Formula, Symmetry, Case, Method, Remark, Atomic volume [Å3/atom], experiment
Mg2SSe, R-3m, at 5 GPa, PET-OMAD-S (machine-learned potential), -, 17.6, -
Au5Pb, "R32, no. 155", -, EAM (force field), -, 19.1, -
rock-salt SSn, -, -, r2SCAN meta-GGA, doubtful: the cell's symmetry or starting geometry may have kept it from a lower structure, 24.5, volume 24.39 Å³/atom (diffraction)
Ta5W, P2/m, -, PET-MAD-S 1.6 (machine-learned potential), -, 17.7, -
AsClSe, "P3m1, no. 156", -, rVV10, -, 24.6, -
IMgO6Tl, "P312, no. 149", -, vdW-DF-cx, -, 12.7, -
Ag2BInS4, "I-4, no. 82", -, DFT (PBEsol), -, 19.6, -
CuRh2Zr, "Fm-3m, no. 225", -, r2SCAN-L, -, 15.3, -
Al3N2P, "P3m1, no. 156", -, r2SCAN-L, -, 13.2, -
TiNb5, C2/m, -, BLYP, -, 18.6, -
MoTaW, "Amm2, no. 38", -, r2SCAN meta-GGA, -, 16.4, -
Al3NiPt2, "R3m, no. 160", -, r2SCAN meta-GGA, -, 16.4, -
HfKO3, "C2/m, no. 12", -, HSE06 hybrid DFT, -, 14.3, -
HgTe, F-43m, -, Stillinger-Weber (force field), -, 33.7, volume 33.50 Å³/atom (diffraction)
Al7AuCa2, "P4mm, no. 99", -, DFT (PBEsol), -, 20.2, -
purple plague (Al2Au), "Fm-3m, no. 225", ε_biax = +2.4% in the (001) plane, DFT (PBEsol), -, 18.4, unstrained Al2Au (Fm-3m): volume 18.00 Å³/atom (diffraction)
ordered In0.5Ga0.5P0.5Sb0.25As0.25, "P2, no. 3", -, revPBE0, -, 26.0, -
InPd7, "I4/mmm, no. 139", +3% strain applied along the [100] axis, DFT (PBEsol), -, 15.1, -
Ti3CuN, P63/mmc, -, SCAN+rVV10, -, 13.2, -
Hf2Mn, "I4/mmm, no. 139", -, r2SCAN+rVV10, -, 17.6, -
ordered K0.5Na0.5BaBr3, "R3, no. 146", -, HSE06 hybrid DFT, -, 40.3, -
InGa2BPN3, Cm, -, PET-OMAD-S (machine-learned potential), -, 12.5, -
La2NaNbO6, "R3, no. 146", -, HSE06 hybrid DFT, -, 14.3, -
Ba2Zn4Al2SiGe, Amm2, -, r2SCAN meta-GGA, -, 21.7, -